DFT results

Formula & Space group & System & Functional & Remark & Result & observed \\
\hline
Cs$_4$K$_2$SbP & P-6m2, hexagonal & -1% [0001] uniaxial strain & DFT (PBEsol) & - & strain energy E$_s$ 0.326 meV per atom; axial stress under uniaxial loading (tensile positive) -0.224 GPa & - \\
half-Heusler YNiSb & - & - & DFT (PBEsol) & - & volume per atom 20.5 A^3/atom & volume 20.96 Å³/atom (diffraction) \\
HoCo₃B₂ & P6/mmm & - & PBEsol+DMFT & - & largest lasting magnetic moment of any d shell in the paramagnetic regime 0.114 μ_B; maximum equal-time d-shell moment 1.416 μ_B; quasiparticle mass renormalization 1.304 & - \\
B$_5$Al$_3$PSb$_7$ & Pmm2, orthorhombic & -0.8% [100] uniaxial strain & DFT (r2SCAN) & - & volume per atom 21.1 A^3/atom & - \\
BaAu$_3$Ga & I4mm, tetragonal & - & WC & - & E$_f$ -0.52 eV per atom & - \\
MgTi$_4$N$_5$ & Immm, orthorhombic & - & rev-vdW-DF2 & - & DOS within ~0.2 eV of E$_F$ 0.323 states/eV per atom & - \\
Al₂SSeTe & No. 1 & P1 configuration, 62% heteroatomic pairs & PET-OMat-S (machine-learned potential) & - & E$_f$ -0.75 eV per atom & - \\
LN-type ZnTiO$_3$ & - & +3.6% [0001] uniaxial strain & hybrid DFT (HSE06) & - & calculated energy band gap 4.62 eV & unstrained ZnTiO3 (R-3): band gap 3.1 eV \\
ZrCoAs & P4/nmm, tetragonal & - & DFT (r2SCAN) & - & calculated energy band gap 0.00 eV & - \\
C$_5$H$_6$N$_2$O$_5$ & P-1, triclinic & at 2 GPa & r2SCAN+D3(BJ) & doubtful & electron effective mass m* 3.61 m_0 & - \\
Ca$_4$SnTe$_5$ & I4/mmm, tetragonal & - & DFT (PBEsol) & without LO-TO splitting & maximum zone-center phonon frequency (no LO-TO splitting) 185 1/cm & - \\
VTi$_2$SiC$_4$ & P3m1, trigonal & - & PET-OMat-S (machine-learned potential) & - & B$_0$ 175 GPa & - \\
Mg$_6$Ni$_2$Ag & P-3m1, trigonal & with the lattice vectors of Mg$_6$Ir$_2$Ag & DFT (r2SCAN) & - & B$_0$ 67 GPa & - \\
Nb$_2$HfO$_6$ & C2/c, monoclinic & - & DFT (PBEsol) & - & calculated energy band gap 0.00 eV & - \\
Ba$_2$SnOS$_3$ & Immm, orthorhombic & - & DFT (r2SCAN) & - & E$_f$ -1.86 eV per atom & - \\
Cs$_2$I$_3$Br & C2/m, monoclinic & - & DFT (PBEsol) & - & volume per atom 50.7 A^3/atom & - \\
Zn4SSe3 & Amm2 & - & hybrid DFT (HSE06) & - & calculated E$_g$^dir 2.513 eV & - \\
C$_4$H$_{10}$N$_{12}$O$_8$ & C2/c, monoclinic & at 6 GPa & GW (G0W0 from r2SCAN) & - & calculated energy band gap 5.61 eV & - \\
Hf$_2$MnCo$_3$ & R-3m, rhombohedral & -1% biaxial strain parallel to (0001) & OFR2 & - & DOS within ~0.2 eV of E$_F$ 1.142 states/eV per atom; spin polarisation near the Fermi level -4.50 %; largest single-site spin moment (m$_{max}$) 2.237 μ_B & - \\
HfFePtSi$_2$ & I-4m2, tetragonal & - & r2SCAN-L & - & E$_f$ -0.59 eV per atom & - \\
Co3Ge2S2 & R-3m & - & hybrid DFT (HSE06) & - & net magnetic moment μ 0.14 μ_B/atom & - \\
InWN$_3$ & Pmc2$_1$, orthorhombic & - & hybrid DFT (HSE06) & - & calculated energy band gap 1.73 eV & - \\
Ag$_5$Se$_2$Cl & C2/m, monoclinic & - & DFT (PBEsol) & doubtful: it relaxed to a cell whose proportions differ from the given one's by over 8% & electron effective mass m* 0.22 m_0 & - \\
Sn2Mg3S4Se & R3m & - & DFT (r2SCAN) & - & electron effective mass m* 0.76 m_0 & - \\